[r²SCAN+rVV10] Th₂HfTe₆ (space group P3̄1m, no. 162): computed energy band gap = 1.05 eV
[r²SCAN+rVV10] AgMnCl₃ (space group P6₃22, no. 182): computed energy band gap = 2.80 eV
[HSEsol] RbCdInSb₂ (space group I4̄m2, no. 119): computed energy band gap = 0.00 eV
[G0W0 with spin-orbit coupling] Cs₂TlAlF₆ (space group Fm3̄m, no. 225): computed energy band gap = 8.24 eV
[HSE06 hybrid DFT] Sr₂SbI (space group P6₃/mmc, no. 194): computed energy band gap = 1.81 eV
[r²SCANh] La₂ZnN₂I₂ (space group I4̄m2, no. 119): computed energy band gap = 0.64 eV
[r2SCAN meta-GGA] Sr₂SiO₃(CO₃) (space group P2₁, no. 4): computed energy band gap = 5.63 eV
[r2SCAN meta-GGA] EuOsB4 (space group Cmmm): computed energy band gap = 0.00 eV
[DFT (PBE)] VBeGe (space group Pnma, no. 62): computed energy band gap = 0.00 eV
[HSE06 hybrid DFT] Li₃CuO₃ (space group P4₂/mnm, no. 136): computed energy band gap = 2.58 eV [experiment: Li3CuO3 (phase not stated): band gap 0.88 eV (298 K, n-type)]
[HSE06 hybrid DFT] CsVTeO6 (space group Imma): computed energy band gap = 2.87 eV
[r²SCANh] ZnInSnN₃ (space group Cm, no. 8): computed energy band gap = 0.64 eV
[DFT (PBE)] Th₃Ni₃Bi₄ (space group I4̄3d, no. 220): computed energy band gap = 0.69 eV
[r²SCAN+U] KPbFe2O3F3 (space group Pmc21): computed energy band gap = 2.78 eV
[HSE06 hybrid DFT] 2H-WS2 (space group P63/mmc): computed energy band gap = 1.60 eV [experiment: band gap 1.4 eV (layered van der Waals crystal, 300 K, ionic liquid-gated ambipolar transistor transfer curves)]
[r²SCAN+U] Sr₂CrVO₆ (space group Fm3̄m, no. 225): computed energy band gap = 0.82 eV
[HSE06 hybrid DFT] HgIn₂S₄ (space group I4̄2m, no. 121): computed energy band gap = 1.99 eV [experiment: HgIn2S4 (spinel, Fd-3m): band gap 2.0 eV]
[HSE06 hybrid DFT] TlHg3SbTe5 (space group R-3m): computed energy band gap = 0.58 eV
[HSE06 hybrid DFT] BaSrSF₂ (space group P4/nmm, no. 129): computed energy band gap = 4.34 eV
[DFT (PBE)] Ba₂IrAuGe₂ (space group P2₁, no. 4): computed energy band gap = 0.00 eV
[DFT (PBE)] RbLi4Br5 (space group P21): computed energy band gap = 4.55 eV
[r2SCAN meta-GGA] Y₆NiGa₂ (space group Immm, no. 71): computed energy band gap = 0.00 eV
[r²SCAN+rVV10] Lu₂SnTe₄ (space group Fd3̄m, no. 227): computed energy band gap = 0.97 eV
[HSE06 hybrid DFT] Mg₆Bi₂PN (space group Fm3̄m, no. 225): computed energy band gap = 1.03 eV
[HSE06 hybrid DFT] CsAlGeSi₄ (space group I4̄m2, no. 119): computed energy band gap = 0.00 eV
[r²SCAN+rVV10] Au4HgPbP4 (space group P21/m): computed energy band gap = 0.00 eV
[DFT (PBEsol)] LaPtAl (space group Pnma, no. 62): computed energy band gap = 0.00 eV
[HSE06 hybrid DFT] Li₂SiF₆ (space group P2₁2₁2, no. 18): computed energy band gap = 11.03 eV
[HSE06 hybrid DFT] FeTaO₄ (space group P2/c, no. 13): computed energy band gap = 3.67 eV
[HSEsol] ZnGa2SiN4 (space group I-4): computed energy band gap = 3.86 eV
[HSE06 hybrid DFT] OsTeS (space group P213): computed energy band gap = 0.71 eV
[r2SCAN meta-GGA] Rb₂O₂ (space group P6₃/mmc, no. 194): computed energy band gap = 2.71 eV